Computed values

formula; space group; system; theory; remark; electron affinity (EA) [eV]; experiment
SnSSe; C2/m; sheet, 2 layers; revPBE+D3(BJ); -; 5.11; -
Ga3PAs2 (11-20); P3m1; 5.9 Å film; r2SCAN+D3(BJ); -; 4.88; -
CdHgTe2; R3m; (11-20) surface, 9.4 Å film; GGA-PBEsol; -; 4.18; -
GaPO4 (1 0 0); I-4; 9.9 Å film; WC; -; 5.20; -
MgGeN2 (11-20); R3m; 9.6 Å film; r²SCAN; -; 3.98; -
AlVO4 (1 0 0); I-4m2; 5.5 Å film; GGA-PBE; -; 6.56; -
KYC4; C2/m; (010) surface, 7.7 Å film; DFT-LDA; -; 3.42; -
BiI3-type FeCl3; -; 2D form, 2 layers; r2SCAN+rVV10; not the ground state; 6.56; -
fergusonite YNbO4 (0 1 0); -; 10.9 Å film; r²SCAN; -; 3.46; -
ordered Cd0.5Zn0.5Te (11-20); R3m; 6.8 Å film; GGA-PBE; -; 3.71; -
2H-WS2; P63/mmc; 2D form, 4 layers; PBE0@PBE; -; 3.45; WS2 (R3m): electron affinity 3.62 eV (film, 1 layer, inverse photoemission with UPS)
ordered Zr0.5Ti0.5O2 (0 0 1); C2/m; 12.9 Å film; AM05; -; 4.95; -
ZnGeN2 (0 1 0); P21/c; 6.4 Å film; GGA-PBEsol; -; 4.29; -
HfSSe; P3m1; 2D form, 3 layers; PBE+D3(BJ); -; 5.12; -
In3GaSeS3; -; sheet; DFT-LDA; doubtful; 4.55; -
In2SeS; Cm; sheet, 3 layers; PBEsol+D3(BJ); doubtful; 3.81; -